- vulcanite cupric telluride (No. 59): vdW-DF2 cell volume per atom 27.1 Å3/atom; vs measured: volume = 22.45 Å³/atom (diffraction)
- KInSe2 (C2/c): revPBE+D3 (remark: it relaxed far from the starting structure) cell volume per atom 30.5 Å3/atom; vs measured: volume = 31.17 Å³/atom (diffraction)
- kamiokite (Fe2Mo3O8): LAK cell volume per atom 11.3 Å3/atom; vs measured: volume = 11.16 Å³/atom (diffraction)
- monoclinic BiO8Se2V (No. 14): revTPSS cell volume per atom 14.0 Å3/atom; vs measured: volume = 13.71 Å³/atom (293 K, diffraction)
- tetragonal hafnium germanate (No. 88): vdW-DF2 cell volume per atom 11.2 Å3/atom; vs measured: volume = 10.34 Å³/atom (diffraction)
- monoclinic Al4BaSe7 (No. 7): r2SCAN+D3 cell volume per atom 26.1 Å3/atom; vs measured: volume = 25.32 Å³/atom (93 K, diffraction)
- orthorhombic B2CsNbO6 (No. 31): HSE06 cell volume per atom 14.9 Å3/atom; vs measured: volume = 14.58 Å³/atom (diffraction)
- tetragonal FeTe (P4/nmm): PBEsol cell volume per atom 20.5 Å3/atom; vs measured: FeTe (P63/mmc): volume = 17.67 Å³/atom (diffraction)
- tetragonal dimanganese antimonide: revPBE+D3 cell volume per atom 15.6 Å3/atom; vs measured: volume = 18.17 Å³/atom (diffraction)
- tetragonal GaZr2 (No. 140): LAK cell volume per atom 21.5 Å3/atom; vs measured: volume = 20.39 Å³/atom (diffraction)
- rhombohedral Fe3Y (No. 166): B3LYP cell volume per atom 16.6 Å3/atom
- U3Si (I4/mcm): BLYP cell volume per atom 20.9 Å3/atom; vs measured: volume = 19.77 Å³/atom (diffraction)
- monoclinic lanthanum orthovanadate (No. 14): BLYP cell volume per atom 14.8 Å3/atom; vs measured: volume = 13.91 Å³/atom (diffraction)
- rhombohedral triniobium octabromide (No. 166): r2SCANh cell volume per atom 27.1 Å3/atom; vs measured: volume = 25.64 Å³/atom (diffraction)
- brownmillerite-type Co2O5Sr2 (No. 46): RPBE cell volume per atom 13.8 Å3/atom; vs measured: volume = 13.36 Å³/atom (diffraction)
- fcc iridium (No. 225): HSE06 cell volume per atom 14.0 Å3/atom; vs measured: volume = 14.15 Å³/atom (diffraction)
- CsDyCdSe3 (Cmcm): PBEsol cell volume per atom 30.5 Å3/atom; vs measured: volume = 31.00 Å³/atom (153 K, diffraction)
- tetragonal PbTe3Tl4 (No. 140): HSE06 cell volume per atom 33.2 Å3/atom; vs measured: volume = 31.96 Å³/atom (diffraction)
- trigonal magnesium dibromide (No. 164): OFR2 cell volume per atom 26.4 Å3/atom
- orthorhombic perovskite silver metaniobate (No. 57): r2SCAN+rVV10 cell volume per atom 12.1 Å3/atom; vs measured: volume = 12.15 Å³/atom (292 K, diffraction)
- elemental bismuth-I: BEEF-vdW cell volume per atom 38.9 Å3/atom; vs measured: volume = 35.38 Å³/atom (diffraction)
- Heusler Ru2MnGa (Fm-3m): r2SCAN cell volume per atom 13.2 Å3/atom
- monoclinic germanium monophosphide (No. 12): RPBE (remark: it relaxed far from the starting structure) cell volume per atom 30.9 Å3/atom; vs measured: volume = 20.75 Å³/atom (90 K, diffraction)
- monoclinic lithium zirconium oxide: vdW-DF2 cell volume per atom 10.8 Å3/atom
- tetragonal rutile tin(IV) oxide: LAK cell volume per atom 12.4 Å3/atom; vs measured: volume = 11.91 Å³/atom (diffraction)
- pyrite-type zinc disulfide: r2SCAN cell volume per atom 17.6 Å3/atom
- monoclinic calcium aluminum silicon nitride (No. 9): SCAN cell volume per atom 11.6 Å3/atom
- tetragonal diiron arsenide (No. 129): HSEsol cell volume per atom 13.7 Å3/atom; vs measured: volume = 13.10 Å³/atom (diffraction)
- α-beryllium dihydride: PET-MAD (a learned potential that was trained on r2SCAN), at its own relaxed structure and not DFT's cell volume per atom 7.8 Å3/atom; vs measured: volume = 8.09 Å³/atom (diffraction)
- zinc-blende indium monoantimonide (No. 216): RPBE cell volume per atom 37.9 Å3/atom; vs measured: volume = 34.12 Å³/atom (diffraction)
- orthorhombic thallium tetrathiophosphate (No. 62): rVV10 cell volume per atom 27.5 Å3/atom; vs measured: volume = 26.53 Å³/atom (diffraction)
- graphite (carbon) (No. 194): B3LYP (remark: it relaxed far from the starting structure) cell volume per atom 16.0 Å3/atom; vs measured: volume = 8.82 Å³/atom (diffraction)